DFT results

TiNb6Al (Amm2) was studied in MACE-MPA-0 (machine-learned potential), where its E_f equals -0.1 eV per atom. Within PET-OMat-S (machine-learned potential), CrZr2NbN4 (I-4m2) is found to have an E_f of -1.2 eV per atom. Within RPA@r2SCAN, Sc2PdCu (Fm-3m) is found to have an E_f of -0.6 eV per atom. WSnPt2S8 (C2/m) was studied in LDA (remark: doubtful: it includes the strain energy of another functional's geometry), where its E_f equals -0.5 eV per atom. Sn4SSe2Te (P4mm) was studied in WC (remark: doubtful: it includes the strain energy of another functional's geometry), where its E_f equals -0.4 eV per atom. Within GGA-PBEsol, K2CdSnBr6 (R3) is found to have an E_f of -1.3 eV per atom. Within r²SCAN, Sn3Ge3Si2 (R3m) is found to have an E_f of 0.2 eV per atom. YRhH6 (R-3m) was studied in MS2 (remark: doubtful: it includes the strain energy of another functional's geometry), where its E_f equals -0.4 eV per atom. Mo4IrCoSi2 (P-4m2) was studied in GGA-PBEsol, where its E_f equals -0.1 eV per atom. Ga3NAs2 (I-4m2) was studied in LDA, where its E_f equals -0.2 eV per atom. Within GGA-PBEsol, Lu3InC (Pm-3m) is found to have an E_f of -0.6 eV per atom. Within SevenNet-0 (machine-learned potential), CsUF6 (R-3) is found to have an E_f of -3.4 eV per atom. As measured, CsUF6 (R-3) has a formation enthalpy of -2739 kJ/mol (298.15 K, solution calorimetry). SnC (P3m1) was studied in PET-OMat-S (machine-learned potential), where its E_f equals 0.7 eV per atom. Mo6SnGa (P4/mmm) was studied in LDA (remark: doubtful: it includes the strain energy of another functional's geometry), where its E_f equals 0.2 eV per atom. Within LDA, SnMoS3Se (C2/m) (remark: doubtful: it includes the strain energy of another functional's geometry) is found to have an E_f of -0.5 eV per atom. Within PET-OMAD-S (machine-learned potential), ZnHgSSe (P2/m) is found to have an E_f of -0.2 eV per atom.